Calculated properties

We ran r²SCAN+rVV10 on rhombohedral GST124 (GeSb2Te4) (R3m) (remark: without LO-TO splitting) and found that its highest zone-center phonon frequency is 186 cm⁻¹. As measured, GeSb2Te4 (alloy, R-3m) has a highest zone-centre phonon of 172.5 cm⁻¹ (film, Raman scattering at 633 nm).

When monoclinic MgAgInTe3 (Cm) (with the lattice vectors of MgAgGaTe3) is calculated with DFT-r2SCAN (remark: without LO-TO splitting), the highest zone-center phonon frequency is 286 cm⁻¹.